H5BNCl (Cmc21): calculated and measured properties

Volume
- measured: 10.29 Å³/atom (150 K, diffraction)
- calculated, DFT-LDA: 8.588 Å³/atom
- calculated, r2SCAN+rVV10: 9.74 Å³/atom
- calculated, r2SCAN+D3(BJ): 9.628 Å³/atom
- calculated, SevenNet-l3i5+D3(BJ) (machine-learned potential): 9.536 Å³/atom
- calculated, HSE06+D3: 10.02 Å³/atom
- calculated, rev-vdW-DF2: 9.766 Å³/atom